Computed values

* Sc3B2N4 in P-1: r2SCAN meta-GGA formation energy -1.45 eV per atom
* sodium iodate (NaIO3) in R3c: r2SCAN+rVV10 formation energy -0.97 eV per atom; vs experimental value: NaIO3 (Pnma): formation enthalpy -481.8 kJ/mol, or -0.9987 eV/atom (298.15 K, National Bureau of Standards evaluation of thermochemical measurements)